When YCrPt₆ [P4/mmm] is calculated with PBEsol (remark: doubtful), the magnetocrystalline anisotropy (positive for an easy axis) is 0.133 meV/atom and the magnetocrystalline anisotropy per volume (positive for an easy axis) is 1.363 MJ/m³.
We ran MS1 on Pr₂ZrO₂ [I4/mmm] (remark: doubtful: it includes the strain energy of another functional's geometry) and found that its formation energy is -2.0 eV per atom.
We ran RPA@r2SCAN on Rb₃AlF₆ [I4/m] and found that its formation energy is -3.4 eV per atom.
When Pd2NiSn [P4/nmm] is calculated with HSE06, the volume is 15 Å³ per atom.
We ran r2SCAN on Ba₂Bi₂O₅ [P2₁/c] and found that its lattice constant a is 7.415 Å, its lattice constant b is 7.542 Å, its lattice constant c is 6.168 Å, its density is 7.569 g/cm³, its mean distance to the nearest neighbour is 2.212 Å and its β of the conventional cell is 100.7 °. Experiment gives Ba2Bi2O5 (P21/c) a = 7.341, b = 7.579, c = 6.072 Å (synchrotron X-ray and neutron powder diffraction, on the paper's own axes).
When K3BiAs6Se12 [P-3] (+2% uniaxial strain along [1-100]) is calculated with r2SCANh, the computed smallest direct gap is 2.172 eV.
When Na₂Mn₃Cl₈ [R3̄m] (spins parallel) is calculated with optPBE-vdW, the volume is 24 Å³ per atom. In the lab, Na2Mn3Cl8 (R-3m) shows a volume of 24.19 Å³/atom (diffraction).
When Ir₂Al₃ [I4/mmm] is calculated with WC, the density of states within about 0.2 eV of the Fermi level is 0.601 states/eV per atom.
We ran PBEsol on Nb₂AlSn₃ [Fdd2] and found that its density of states within about 0.4 eV of the Fermi level is 0.541 states/eV per atom.
We ran PBEsol+SOC on WGaBr6 [F-43m] (on the lattice of WGaCl6) and found that its computed band gap is 0.0 eV.
We ran PBEsol+U on ZnIn₂S₂TeSe [P1] and found that its volume is 26 Å³ per atom.
When La₂Ir₃CuTl₄ [P4̄m2] is calculated with PBEsol, the computed band gap is 0.0 eV.
When Ag₂BiAsSe₄ [Imma] (at 2 GPa) is calculated with r2SCAN, the volume is 23 Å³ per atom.
When VS [P63mc] is calculated with optPBE-vdW (remark: doubtful: it includes the strain energy of another functional's geometry), the energy relative to the Pnma structure is 363.7 meV/atom.
When MgHg2S2Se [Cmc21] is calculated with PET-OMat-S (machine-learned potential), the bulk modulus is 48 GPa.
We ran MACE-MPA-0+D3(BJ) (machine-learned potential) on BaP2HfO6 [R-3] (remark: doubtful: it relaxed to a cell whose proportions differ from the given one's by over 8%) and found that its volume is 15 Å³ per atom.
We ran HISS on C₁₄H₁₄N₄S₄ [P1̄] and found that its computed smallest direct gap is 1.014 eV.
When Mg₃Al₂Se₆ [R3] is calculated with HSE06, the bulk modulus is 35 GPa.
When Pb₂ZrO₄ [I4/mmm] (at 12 GPa) is calculated with HSE06, the computed band gap is 2.7 eV.
We ran WC on InAuSb [F4̄3m] and found that its volume is 25 Å³ per atom.
When Sr₂MgAl₃ [Cm] is calculated with r2SCAN, the volume is 27 Å³ per atom. In experiments on Sr2MgAl3 (P63/mmc), the volume is 29.69 Å³/atom (293 K, diffraction).
When Mo₄Au₃O₁₂ [Im3̄] (+1% biaxial strain in the (001) plane) is calculated with PBEsol, the density of states within about 0.4 eV of the Fermi level is 0.316 states/eV per atom, the energy relative to the unstrained cell is 3.111 meV/atom and the mean in-plane stress, positive in tension is 4.522 GPa.
When pyrochlore-type La₂Zr₂O₇ (+2% biaxial strain in the (001) plane) is calculated with CHGNet 0.3.0 (machine-learned potential), the volume is 15 Å³ per atom. Measurements on unstrained La2Zr2O7 (Fd-3m) find a volume of 14.26 Å³/atom (diffraction).
When Sr₂Au₃Ag₄ [Fmmm] (+1.5% uniaxial strain along [001]) is calculated with HSE06, the density of states within about 0.2 eV of the Fermi level is 0.301 states/eV per atom, the energy relative to the unstrained cell is 1.181 meV/atom and the uniaxial stress, positive in tension is 1.045 GPa.
When Zr2S [P63/mmc] is calculated with PBEsol, the formation energy is -1.2 eV per atom.
We ran r2SCAN+rVV10 on TiCoPtAl [F4̄3m] (+1.2% uniaxial strain along [001]) and found that its volume is 14 Å³ per atom.
We ran LDA on LiBC [P6₃/mmc] and found that its computed smallest direct gap is 1.330 eV.
We ran HSE06 on Ca₅PdAg₄ [P4/mmm] (remark: doubtful: it includes the strain energy of another functional's geometry) and found that its formation energy is -0.4 eV per atom.
When Fe6PtPd [Fm-3m] is calculated with r2SCAN, the formation energy is -0.1 eV per atom.
When Si₁₀H₁₆O₅ [P1] (at 2 GPa) is calculated with DD-r2SCANH, the computed smallest direct gap is 5.324 eV.
When Mg₂ScTiIr₂Zn₂ [P4̄m2] (on the lattice of Mg2TiVIr2Zn2) is calculated with r2SCAN+SOC, the density of states within about 0.2 eV of the Fermi level is 0.568 states/eV per atom.
We ran BEEF-vdW on SbRuO₃ [Pm3̄m] (remark: doubtful) and found that its net magnetic moment is 0.2 μB per atom.